Calculated properties

compound  space group  functional  remark  volume per atom [Å³ per atom]  experiment
orthorhombic Cd5Se3Te2  #44  Stillinger-Weber (force field)  -  30.1  -
monoclinic CsRbSn2Bi2  #8  PET-OMat-S+D3(BJ) (machine-learned potential)  -  41.8  -
orthorhombic Na4LiI5  #71  DFT (PBEsol)  -  31.4  -
CeHg  Pm-3m  MACE-MPA-0 (machine-learned potential)  -  28.2  volume 27.61 Å³/atom (diffraction)
hexagonal NbAuSe2  #194  r2SCAN meta-GGA  -  21.4  -
monoclinic ZrPtSSe3  #6  PET-OMAD-S+D3(BJ) (machine-learned potential)  -  19.9  -
rhombohedral CoPt3Al4  #146  DFT (PBEsol)  -  13.8  -
orthorhombic LaYIrGa  #38  DFT (PBEsol)  -  23.4  -
monoclinic Cd3Sn2PbAs3Sb3  #8  DFT-LDA  -  30.8  -
monoclinic CoNi3Cu10  #5  EAM (force field)  -  11.6  -
Cd4MgHgZn2Te8  Imm2  DFT (PBEsol)  -  32.5  -
monoclinic CuAgCdSnSe4  #5  r2SCAN-L  -  26.6  -
orthorhombic Nb6AlSi2C3  #63  r2SCAN meta-GGA  -  14.1  -
rhombohedral Cs3K2AgSb2  #166  r2SCAN meta-GGA  -  41.8  -
rhombohedral CaGaBSnO6  #146  DFT-LDA  -  11.7  -
monoclinic Ca3Co4Ga2  #12  r2SCAN meta-GGA  -  18.9  -
cubic VCrMnGe  #216  DFT (PBEsol)  doubtful  11.9  -
YScVAsO8  I-4m2  mBEEF  -  12.7  -
cubic HfIrCoAl  #216  PET-OMat-S (machine-learned potential)  -  15.0  -
triclinic Sc7Ga5Ge6O30  #1  DFT (PBEsol)  -  12.0  -
rhombohedral CuAg3Ge4P4S4  #160  DFT (PBEsol)  -  20.5  -
tetragonal Zr4CN3  #123  r2SCAN+D3(BJ)  -  12.2  -
tetragonal In10Sn4Bi  #87  r2SCAN meta-GGA  -  31.2  -
orthorhombic TiTaMo4  #65  EAM (force field)  -  16.2  -
monoclinic AsP3Se6  #8  PET-OMat-S+D3(BJ) (machine-learned potential)  -  21.9  -
chalcopyrite BeGeAs2  -  MACE-MPA-0 (machine-learned potential)  -  20.3  -
Co3CSn  R-3m  DFT (PBEsol)  -  10.9  -
triclinic Cu3AgSi2S2Se4  #1  DFT (PBEsol)  -  19.8  -
rhombohedral CsCrTe2  #166  DFT (PBEsol)  -  31.0  -
cubic CuAgB2C8N8  #216  r2SCAN meta-GGA  -  17.2  -
monoclinic In4Se5S3  #8  rVV10  -  25.7  -
monoclinic Pb3SSe2  #11  HSE06 hybrid DFT  -  28.4  -